First-principles data

## TiPt<sub>2</sub>Se<sub>5</sub>Te [Cm], under 1.5 GPa pressure
r2SCAN+D3(BJ) results
remark: without LO-TO splitting
maximum zone-center phonon frequency (no LO-TO splitting): 313 cm^-1

## LaIrRh [Imma]
HSE06 results
remark: without LO-TO splitting
maximum zone-center phonon frequency (no LO-TO splitting): 220 cm^-1

## MgSnAs<sub>2</sub> [Pna2<sub>1</sub>], lattice fixed to that of MgGeAs<sub>2</sub>
HSE06 results
remark: without LO-TO splitting
maximum zone-center phonon frequency (no LO-TO splitting): 343 cm^-1

## NiAs-type BaO [P63/mmc], +1.2% uniaxial strain along [1-100]
WC results
remark: without LO-TO splitting
maximum zone-center phonon frequency (no LO-TO splitting): 427 cm^-1
observed: unstrained BaO (Fm-3m): highest zone-centre phonon 146 cm⁻¹ (infrared TO mode)

## NbMo<sub>2</sub>Si<sub>6</sub> [C222], +1% (001) biaxial strain
r²SCAN results
remark: without LO-TO splitting
maximum zone-center phonon frequency (no LO-TO splitting): 422 cm^-1

## ordered GaP<sub>0.5</sub>As<sub>0.5</sub> [P3m1]
MACE-MPA-0+D3(BJ) (machine-learned potential) results
remark: without LO-TO splitting
maximum zone-center phonon frequency (no LO-TO splitting): 365 cm^-1

## Ba<sub>4</sub>N<sub>2</sub>HI [R-3m], lattice fixed to that of Ba<sub>4</sub>N<sub>2</sub>HBr
PBEsol results
remark: without LO-TO splitting
maximum zone-center phonon frequency (no LO-TO splitting): 760 cm^-1

## ScNi<sub>4</sub>Cu [F-43m]
HISS results
remark: without LO-TO splitting
maximum zone-center phonon frequency (no LO-TO splitting): 397 cm^-1

## Se [C2/m], under 1 GPa pressure
rVV10 results
remark: without LO-TO splitting
maximum zone-center phonon frequency (no LO-TO splitting): 347 cm^-1
observed: Se (trigonal selenium, P3121) at ambient pressure: highest zone-centre phonon 237 cm⁻¹ (single crystal, A1, Raman)

## Ca<sub>3</sub>MgO [Pm-3m]
LDA results
remark: without LO-TO splitting
maximum zone-center phonon frequency (no LO-TO splitting): 261 cm^-1

## NiSn [P63/mmc]
HSE06 results
remark: without LO-TO splitting
maximum zone-center phonon frequency (no LO-TO splitting): 263 cm^-1

## In<sub>4</sub>GaAsSb<sub>4</sub> [Imm2]
PBEsol results
remark: without LO-TO splitting
maximum zone-center phonon frequency (no LO-TO splitting): 205 cm^-1